Calculated properties

In experiments on BaMg2Sb2 (P-3m1) at ambient pressure, the volume is 31.92 Å³/atom (diffraction). We ran AM05 on BaMg2Sb2 (space group P-3m1) (at 3 GPa) and found that its volume is 30 Å³ per atom.
Experiment gives AgCl (Fm-3m) a formation enthalpy of -127 kJ/mol (298.15 K). When rock-salt silver chloride is calculated with GGA-PBE, the formation energy is -0.4 eV per atom.
As measured, Cs2NaBiCl6 (Fm-3m) has a volume of 31.87 Å³/atom (298 K, diffraction). We ran GGA-PBEsol on elpasolite cesium sodium bismuth chloride and found that its volume is 32 Å³ per atom.
When ruthenium diselenide (space group Pa-3) (pressurized to 6 GPa) is calculated with GGA-PBEsol, the longitudinal speed of sound in a polycrystal is 6.264 km/s, the transverse speed of sound in a polycrystal is 3.580 km/s and the elastic Debye temperature is 463.3 K.
In the lab, NaI (Fm-3m) shows a volume of 33.90 Å³/atom (diffraction). We ran DFT-LDA on NaCl-type sodium iodide and found that its volume is 31 Å³ per atom.
We ran revPBE on AgCNi3 (space group Pm-3m) and found that its density of states within about 0.2 eV of the Fermi level is 0.875 states/eV per atom, its spin polarisation near the Fermi level is 13.68 % and its largest spin moment on one atom is 0.225 μB.
As measured, Ti (P63/mmc) at ambient pressure has a volume of 17.66 Å³/atom (diffraction). We ran r2SCAN meta-GGA on hexagonal close-packed titanium (pressurized to 9 GPa) and found that its volume is 16 Å³ per atom.
When ordered In0.5Ga0.5N (space group R-3m) is calculated with DFT-LDA, the electron effective mass is 0.28 electron masses.
When BaSn5 (space group P6/mmm) (in the BaAu5 lattice) is calculated with DFT-LDA, the density of states within about 0.2 eV of the Fermi level is 0.508 states/eV per atom.
Experimentally, unstrained ZnS (P63mc) has a hole mass of 0.49 m_e (in the basal plane, top). When wurtzite zinc sulfide (-1% [0001] uniaxial strain) is calculated with GGA-PBEsol, the hole mass (harmonic mean over directions) is 0.402 m_e, the energy relative to the unstrained cell is 0.842 meV/atom and the uniaxial stress, positive in tension is -1.244 GPa.
In experiments on KCl (Fm-3m), the bulk modulus is 17.5 GPa (295 K). When B1 potassium chloride is calculated with GGA-PBEsol, the bulk modulus is 19 GPa.
We ran r2SCAN meta-GGA on fluorite-type AuGa2 (+2.4% uniaxial deformation along [001], cell otherwise fixed) (remark: without LO-TO splitting) and found that its highest zone-center phonon is 143 cm⁻¹.
Experimentally, unstrained GaAs (F-43m) has a volume of 22.59 Å³/atom (diffraction). When zinc-blende gallium arsenide (-1.5% isotropic strain within the (111) plane) is calculated with bond-order (force field), the volume is 22 Å³ per atom.
When NaGe3 (space group Pm-3m) is calculated with r2SCAN meta-GGA, the lowest optical phonon at the zone centre (negative if imaginary) is -98.99 cm⁻¹.
Measurements on IrO2 (P42/mnm) find a volume of 10.68 Å³/atom (diffraction). We ran GGA-PBEsol on IrO2 (space group P42/mnm) and found that its volume is 11 Å³ per atom.
When VW (space group Pm-3m) is calculated with PW91, the volume is 15 Å³ per atom.
When face-centered cubic palladium is calculated with r2SCAN meta-GGA (remark: doubtful), the density of states within about 0.4 eV of the Fermi level is 1.542 states/eV per atom.
When ordered In0.5Al0.5P (space group P3m1) is calculated with RPBE, the lowest optical phonon at the zone centre (negative if imaginary) is 79.17 cm⁻¹.
In experiments on KAlGe (P4/nmm), a = 4.298, c = 8.271 Å (anti-PbFCl type, tetragonal, single crystal, 296 K, single-crystal synchrotron XRD). We ran r2SCAN meta-GGA on KAlGe (space group P4/nmm) and found that its density is 3.021 g/cm³, its mean distance to the nearest neighbour is 2.862 Å, its lattice constant a is 4.289 Å, its lattice constant c is 8.291 Å and its mean distance from the K site to its 13 nearest neighbours is 3.641 Å.
When ordered Sc0.25In0.25Al0.5N (space group R3m) is calculated with PET-MAD-S 1.6 (machine-learned potential) (remark: without LO-TO splitting), the highest zone-center phonon is 748 cm⁻¹.
When AlB2N3 (space group I-4m2) (-0.5% isotropic strain within the (100) plane) is calculated with PBEsol+D3(BJ), the electron effective mass is 0.42 electron masses.
When TiTaMo2 (space group P4mm) is calculated with GGA-PBEsol, the volume is 16 Å³ per atom.
We ran GGA-PBEsol on In2GaN3 (space group P-3m1) (+1% isotropic strain within the (0001) plane) and found that its strain normal to the (0001) plane is -0.497 %.
We ran GGA-PBEsol on B2 PdCu (space group Pm-3m) (+2.4% biaxial strain in the (001) plane, other dimensions held) and found that its mean Fermi velocity is 3.600 10⁵ m/s, its Drude plasma energy (mean over directions) is 5.769 eV, its Drude plasma energy (in the basal plane) is 5.717 eV, its Drude plasma energy (along c) is 5.873 eV, its resistivity times mean free path, ρλ (mean over directions) is 9.024 10⁻¹⁶ Ω m² and its resistivity times mean free path, ρλ (in the basal plane) is 9.191 10⁻¹⁶ Ω m².
As measured, Sc (P63/mmc) has a bulk modulus of 56.7 GPa (298 K). When alpha-scandium is calculated with r2SCAN meta-GGA, the bulk modulus is 55 GPa.
Measurements on SiC (F-43m) find a = 4.35 Å (fcc) and a density of 3.21 g/cm³ (3C). When 3C-silicon carbide is calculated with GGA-PBEsol, the lattice constant a is 4.357 Å, the density is 3.221 g/cm³, the mean distance to the nearest neighbour is 1.886 Å, the shortest distance from Si to its first shell of neighbours is 1.886 Å and the longest distance from Si to its first shell of neighbours is 1.886 Å.
When ZrAgCuAl (space group P4mm) (in the TiAgCuAl lattice) is calculated with GGA-PBEsol, the mean distance to the nearest neighbour is 2.592 Å and the mean distance from the Zr site to its 12 nearest neighbours is 2.882 Å.
In the lab, unstrained SiO2 (P3221) shows a volume of 12.54 Å³/atom (diffraction). We ran PBEsol+D3 on alpha-quartz silica (+1.2% [0001] uniaxial strain) and found that its volume is 12 Å³ per atom.
When ordered Mg0.5Zn0.5O (space group R-3m) is calculated with GGA-PBEsol, the hole mass (harmonic mean over directions) is 1.063 m_e, the shear modulus (Hill average) is 86.05 GPa, the Young's modulus (Hill average) is 221.5 GPa, the elastic constant C11 is 311.3 GPa and the elastic constant C12 is 110.5 GPa.
We ran GGA-PBEsol on SrMgGe (space group P-6m2) and found that its density is 3.721 g/cm³, its mean distance to the nearest neighbour is 2.918 Å, its lattice constant a is 4.563 Å, its lattice constant c is 4.569 Å and its mean distance from the Mg site to its 3 nearest neighbours is 2.634 Å.
When Ti2WRu3 (space group P4/mmm) is calculated with GGA-PBEsol, the elastic constant C33 is 389.0 GPa, the elastic constant C44 is 114.2 GPa, the Drude plasma energy (mean over directions) is 4.885 eV, the Drude plasma energy (in the basal plane) is 5.266 eV, the Drude plasma energy (along c) is 4.015 eV and the resistivity times mean free path, ρλ (mean over directions) is 9.888 10⁻¹⁶ Ω m².
In experiments on NiAl (Pm-3m), the volume is 11.96 Å³/atom (diffraction). When B2 NiAl (space group Pm-3m) is calculated with r2SCAN meta-GGA, the volume is 12 Å³ per atom.